At the GFN1-xTB (tight binding) level, Ti$_2$AlO$_4$ in #227 (at 6 GPa) shows a near-Fermi-level density of states (DOS, window half-width ≈ 0.4 eV) of 1.161 states/eV per atom.

According to DFT (PBEsol), TaMo$_2$N$_3$ in #187 has a near-Fermi-level density of states (DOS, window half-width ≈ 0.4 eV) of 0.402 states/eV per atom.

At the DFT-LDA level, TiMo$_2$WTe$_8$ in #25 (+3% biaxial strain in the (010) plane) shows a near-Fermi-level density of states (DOS, window half-width ≈ 0.4 eV) of 0.408 states/eV per atom.

According to LDA (VWN), W$_2$VN$_3$ in #12 has a near-Fermi-level density of states (DOS, window half-width ≈ 0.4 eV) of 0.666 states/eV per atom and a maximum site-projected spin moment of 1.030 μB.

According to DFT (PBEsol), CuMnSb in #119 (+1.5% biaxial strain in the (110) plane) has a near-Fermi-level density of states (DOS, window half-width ≈ 0.4 eV) of 0.402 states/eV per atom, a maximum site-projected spin moment of 3.754 μB, an E$_{strain}$ of 1.892 meV per atom and a mean in-plane stress σ$_∥$ (positive = tensile) of 1.373 GPa. In experiments on unstrained CuMnSb (cubic half-Heusler, F-43m), the ordered moment is 3.95 μB (for Mn).

At the LDA (VWN) level, Ru$_4$Pt$_2$NiAl$_7$ in #99 shows a near-Fermi-level density of states (DOS, window half-width ≈ 0.4 eV) of 0.447 states/eV per atom.

According to r2SCAN meta-GGA, TiTa$_2$NbO$_8$ in #65 has a near-Fermi-level density of states (DOS, window half-width ≈ 0.4 eV) of 0.529 states/eV per atom.

According to optB88-vdW, Zr4S5Te3 in Pm has a near-Fermi-level density of states (DOS, window half-width ≈ 0.4 eV) of 0.191 states/eV per atom.

According to PBE+D3(BJ), LaAu$_2$ in #74 has a near-Fermi-level density of states (DOS, window half-width ≈ 0.4 eV) of 0.696 states/eV per atom.

At the PBE+D3(BJ) level, ScBN$_2$ in #8 shows a near-Fermi-level density of states (DOS, window half-width ≈ 0.4 eV) of 0.102 states/eV per atom.

According to DFT (PBEsol), Ti2TaNbCo8 in R3m has a near-Fermi-level density of states (DOS, window half-width ≈ 0.4 eV) of 1.398 states/eV per atom.

At the PBE+D3(BJ) level, Fe2PBr in P4mm (spins alternating (100) planes) shows a near-Fermi-level density of states (DOS, window half-width ≈ 0.4 eV) of 0.893 states/eV per atom, an electron spin polarization in an energy window around E$_F$ of -13.59 %, a maximum site-projected spin moment of 1.896 μB and an E − E$_{FM}$ (reference started ferromagnetic) of 72.30 meV per Fe atom.